formula & symmetry & system & observed & functional & remark & result \\
\hline
cubic SrTiO3 & Pm-3m & -2.4% uniaxial strain along [110] & - & PBE & - & ΔE vs. the undeformed cell 6.306 meV atom⁻¹; applied uniaxial stress (σ > 0 for tension) -6.826 GPa \\
PbSnO3 & Amm2 & -3% uniaxial strain along [001] & unstrained PbSnO3 (Fd-3m): band gap 2.8 eV (powder, UV-vis diffuse reflectance) & r2SCAN & - & computed direct gap E_g,dir 2.684 eV \\
AlB3N4 & Imm2 & at 1.5 GPa & - & PBEsol+D3(BJ) & doubtful & harmonic average of the effective mass of holes over crystal directions 1.116 m_e \\
Sr2TiSnO6 & Fm-3m & +1% uniaxial strain along [110] & - & PBE & doubtful & harmonic average of the effective mass of holes over crystal directions 1.116 m_e \\
2H-CuScO2 & P63/mmc & - & - & PBEsol & without LO-TO splitting & top zone-centre optical mode 740 cm⁻¹ \\
MgZnO2 & Cm & - & - & MACE-MPA-0 (machine-learned potential) & - & energy per atom referenced to the P3m1 atomic arrangement -0.478 meV atom⁻¹ \\
Ru4Pd & P-3m1 & - & - & PET-OMat-S (machine-learned potential) & - & elastic stiffness coefficient c44 93.31 GPa; ν_H 0.288; longitudinal wave velocity of the polycrystalline aggregate 5.973 km s⁻¹; transverse acoustic velocity v_T in polycrystalline form 3.261 km s⁻¹; Debye characteristic temperature from elastic data 448.6 K \\
cubic CaTiO3 & Pm-3m & - & CaTiO3 (Pnma): volume 11.17 Å³/atom (diffraction) & PBEsol & - & average volume per atom 11.4 A^3/atom \\
Ba2Cu3O4Cl2 & I4/mmm & - & - & PBEsol & doubtful: it includes the strain energy of another functional's geometry & ΔE_f -1.56 eV atom⁻¹ \\
Cd2TeSe & Cm & -1.5% uniaxial strain along [010] & - & vdW-DF-cx & - & average volume per atom 31.0 A^3/atom \\
Sn2GeSi & Pmm2 & -0.5% biaxial strain in the (001) plane & - & PBEsol & - & density of states within about 0.2 eV of the Fermi energy 0.056 states/eV per atom \\
Tl2ClBr & R-3m & - & - & PBEsol & - & a 4.550 Å; c lattice constant 22.24 Å; volumetric mass density 6.550 g/cm3; mean NN distance 3.190 Å \\
SmPd2Al2 & I4/mmm & - & - & SevenNet-0 (machine-learned potential) & doubtful: it relaxed to a cell whose proportions differ from the given one's by over 8%; without LO-TO splitting & top zone-centre optical mode 343 cm⁻¹ \\
Sm3Cr4Ge2Si2 & Immm & - & - & PBE & - & ΔE_f -0.41 eV atom⁻¹ \\
ScHf2TaO8 & I-4 & +3% biaxial strain in the (001) plane & - & rSCAN & - & conduction-band effective mass 1.79 m_e \\
Na4TeO5 & P-1 & -3.6% biaxial strain in the (100) plane & - & PET-OMat-S+D3(BJ) (machine-learned potential) & - & ΔE vs. the undeformed cell 16.00 meV atom⁻¹; half-trace of the in-plane stress tensor (compression negative) -6.214 GPa \\